DFT results

Formula & Space group & measured & Method & Remark & E_form [eV atom⁻¹] \\
\hline
HfGeO4 & I41/amd & - & DFT (LDA) & doubtful: it includes the strain energy of another functional's geometry & -3.0 \\
Mg3IrNi2In3 & P-62m & - & DFT-PBEsol & - & -0.2 \\
Cu2GeS3 & Cmc21 & Cu2GeS3 (Cc): formation enthalpy -213.7 kJ/mol, or -0.3691 eV/atom (298 K, EMF with Cu4RbCl3I2 solid electrolyte) & DFT-PBEsol & - & -0.4 \\
La4Pt4SbP3 & Imm2 & - & MACE-MPA-0 (machine-learned potential) & - & -1.3 \\
YZr3 & P-6m2 & - & DFT (LDA) & - & 0.1 \\
CuGa2AsTe2 & I-4m2 & - & DFT (LDA) & - & -0.3 \\
Sr4BiTe2Br & I4/mmm & - & DFT-PBEsol & - & -1.6 \\
LiSb3O4F2 & Amm2 & - & PBEsol+D3 & - & -1.7 \\